formula; space group; case; method; remark; result; measured
ZnAl2O4 spinel; Fd-3m; on the r2SCAN structure; RPA; -; bulk modulus 214 GPa; bulk modulus = 211 GPa (polycrystal)
olivine ZnTm2S4; -; on the r2SCAN structure; mBJ; 4f levels left out; calculated band gap 3.5 eV; band gap = 3.6 eV (olivine type)
rock-salt LaSb; Fm-3m; -; r2SCAN+rVV10; -; volume 35 Å³/atom; volume = 34.17 Å³/atom (diffraction)
bismuthinite (Bi2S3); -; -; optB88-vdW; -; "elastic constant C33 65.3 GPa; elastic constant C44 30.7 GPa; elastic constant C66 5.9 GPa"; -
hexagonal MgBa3Sb2O9; P63/mmc; -; r2SCAN+D3; -; static dielectric constant 16; static permittivity = 21.5 (ceramic, at 5.1 GHz)
tetragonal Hf3Si2; P4/mbm; -; vdW-DF-cx; -; formation energy -0.8 eV/atom; -
zinc-blende GaP; F-43m; -; PBE+D3; -; electronic permittivity 10.4; electronic permittivity = 9.11 (zincblende, 300 K, derived from refractive index data)
wurtzite GaN; P63mc; -; vdW-DF2; -; calculated band gap 1.3 eV; band gap = 3.34 eV
tetragonal Na3PS4; P-421c; -; B3LYP; -; calculated band gap 3.8 eV; band gap = 4.05 eV (powder, UV-vis diffuse reflectance)
LiFePO4; Pnma; -; HSE06+D3; D3 may have made this false; "lattice constant a 10.214 Å; lattice constant b 5.956 Å; lattice constant c 4.642 Å"; a = 10.33, b = 6.006, c = 4.69 Å (olivine, single crystal, 300 K, Pnma setting, powder XRD, on the paper's own axes)
orthorhombic KH3Se2O6; Pbcn; -; PBE0; -; volume 14 Å³/atom; -
zircon-type VLuO4; -; -; r2SCAN0; the highest polar mode's; TO phonon at Γ 851 cm⁻¹; -